Zn$_3$Hg$_2$Cd$_3$S$_8$ (#156), at 1.5 GPa / DFT-HSE06 (remark: without LO-TO splitting) / top zone-centre optical mode 342 1/cm
Zn$_3$HgTe$_4$ (#160) / DFT-r2SCAN / average volume per atom 30.2 Å3/atom
ZnPt$_2$TiLa (#119) / DFT-r2SCAN / density of states N(E) averaged over approximately E$_F$ ± 0.2 eV 1.022 states/eV per atom
hexagonal ZnTe (#186), +2% biaxial strain in the (11-20) plane / DFT-r2SCAN / wavenumber of the lowest-lying optical phonon at the Brillouin zone centre (negative if imaginary) 44.29 1/cm
MgBaAsH (#156) / DFT-r2SCAN (remark: doubtful: two programs disagree under PBEsol) / birefringence (n$_e$ − n$_o$) -0.091
NiAs-type SnIr (#194), at 6 GPa / DFT-r2SCAN / average volume per atom 18.8 Å3/atom; vs experiment: SnIr (P63/mmc) at ambient pressure: volume 19.05 Å³/atom (diffraction)
GaAl3P2As2 (Pmm2) / DFT-r2SCAN / unit-cell edge length a 3.943 Å / lattice constant b 3.944 Å / lattice constant c 11.13 Å / mass density 3.478 g/cm³ / mean nearest-neighbor separation 2.406 Å
Zn2Sn2As3Sb (C2), -1.6% biaxial strain in the (001) plane / DFT-r2SCAN / average volume per atom 26.3 Å3/atom
Ta3NbMo2 (P4/mmm) / SevenNet-0 (machine-learned potential) / Hill-averaged shear modulus G$_H$ 32.07 GPa / VRH-averaged elastic modulus E 91.92 GPa / elastic stiffness constant C$_{11}$ 285.7 GPa / elastic stiffness constant C$_{12}$ 207.8 GPa / elastic stiffness constant C$_{13}$ 201.8 GPa / elastic stiffness constant C$_{33}$ 276.0 GPa
CdSbP (#5), +1% uniaxial strain along [100] / B3LYP / average volume per atom 29.0 Å3/atom
InGa2AlP4 (P-4m2), -0.5% biaxial strain in the (001) plane / optB86b-vdW / strain energy 0.417 meV/atom / mean in-plane normal stress in the tension-positive convention -0.600 GPa
TiHfMg$_2$O$_6$ (#146), -1.5% uniaxial strain along [0001] / DFT-r2SCAN (remark: without LO-TO splitting) / top zone-centre optical mode 777 1/cm
Ir$_3$Cr (#221), +1.5% biaxial strain in the (110) plane / DFT-HSE06 (remark: doubtful) / calculated VBM–CBM gap 0.00 eV
AlCsH$_2$ (#63) / PET-OMat-S (machine-learned potential) / bulk modulus B$_0$ 15 GPa
AlInPAs (#25), +3% biaxial strain in the (001) plane / DFT-PBEsol / wavenumber of the lowest-lying optical phonon at the Brillouin zone centre (negative if imaginary) 81.63 1/cm / isotropic average of the lattice thermal conductivity tensor at 300 K 24.28 W m⁻¹ K⁻¹ / average lattice thermal conductivity of the isotopically pure crystal at 300 K 24.34 W m⁻¹ K⁻¹
Au$_4$Ti (#87), -1.5% uniaxial strain along [100] / DFT-PBEsol / average volume per atom 16.5 Å3/atom
Co2NiAl (P4/mmm) / mBEEF / average volume per atom 11.2 Å3/atom
MgAgGaS3 (Cm) / DFT-r2SCAN / average volume per atom 22.0 Å3/atom
CdZn2HgSeTe3 (Cm) / DFT (LDA) (remark: without LO-TO splitting) / top zone-centre optical mode 194 1/cm
Al$_5$RhRu$_4$ (#83) / r²SCAN+SOC / density of states N(E) averaged over approximately E$_F$ ± 0.2 eV 0.657 states/eV per atom
NbAlO$_4$ (#13) / HISS / average volume per atom 9.9 Å3/atom
Al$_2$GaInN$_4$ (#12), at 5 GPa / BEEF-vdW / calculated VBM–CBM gap 2.10 eV
Al$_2$Ta (#63) / DFT-PBEsol / electron-phonon coupling parameter 0.267 / electron mean free path at 300 K 12.08 nm
AlB2-type NbB$_2$ (#191) / DFT-r2SCAN / c-axis resistivity scaling figure of merit (ρ$_{0λ}$) 5.814 10⁻¹⁶ Ω m²